With PET-OMat-S (machine-learned potential), we obtain for trigonal CdAgLaP₂ (P3m1, #156) a formation enthalpy of -0.72 eV per atom.
Calculations on NbCo4Cu (F-43m) with r2SCAN meta-GGA yield a formation enthalpy of -0.01 eV per atom.
Calculations on Li2Au2Ni (P4/mmm) (1 + 1 superlattice) with DFT-LDA (remark: doubtful: it includes the strain energy of another functional's geometry) yield a formation enthalpy of -0.21 eV per atom.
Calculations on tetragonal RhTi₂ (I4/mmm, #139) with DFT-LDA (remark: doubtful: it includes the strain energy of another functional's geometry) yield a formation enthalpy of -0.63 eV per atom.
With DFT (PBEsol), we obtain for tetragonal NiLi₄ (I4/mmm, #139) a formation enthalpy of 0.08 eV per atom.
Calculations on tetragonal PdZrHfAg (P4mm, #99) with DFT-LDA (remark: doubtful: it includes the strain energy of another functional's geometry) yield a formation enthalpy of -0.41 eV per atom.
Calculations on hexagonal MgMoZrC (P6₃mc, #186) with DFT-LDA (remark: doubtful: it includes the strain energy of another functional's geometry) yield a formation enthalpy of -0.26 eV per atom.
Calculations on tetragonal Al₄PtNi (P4/mmm, #123) (1 + 1 superlattice) with HSE06 hybrid DFT yield a formation enthalpy of -0.74 eV per atom.
With TPSS, we obtain for tetragonal WZr₂Si₂ (P4/mbm, #127) (remark: doubtful: it includes the strain energy of another functional's geometry) a formation enthalpy of -0.79 eV per atom.
Calculations on tetragonal CoFeMn₄Ge₂ (P4̄m2, #115) (2 + 2 superlattice) with optB86b-vdW (remark: doubtful: it includes the strain energy of another functional's geometry) yield a formation enthalpy of -0.16 eV per atom.
Calculations on full-Heusler Co₂FeSi with RPA@PBEsol (remark: doubtful: it includes the strain energy of another functional's geometry) yield a formation enthalpy of -0.30 eV per atom. Measurements on it find a formation enthalpy of -0.398 eV/atom (powder, 298 K, high-temperature direct synthesis calorimetry).
Calculations on cubic silicon ditelluride (Pa3̄, #205) with BEEF-vdW yield a formation enthalpy of 0.27 eV per atom.
Calculations on monoclinic ZrKO₃ (C2/m, #12) with DFT (PBEsol) yield a formation enthalpy of -2.57 eV per atom.
Calculations on rhombohedral BiCs₂SbS₄ (R3m, #160) (1 + 1 superlattice) with PET-OMAD-S (machine-learned potential) yield a formation enthalpy of -0.75 eV per atom.
With RPA@r2SCAN, we obtain for tetragonal AlW₂Nb (P4/mmm, #123) a formation enthalpy of 0.08 eV per atom.
With r2SCAN meta-GGA, we obtain for tetragonal ordered Ta₀.₅Nb₀.₅Mo₃ (P4/mmm, #123) (2 + 2 superlattice) a formation enthalpy of -0.11 eV per atom.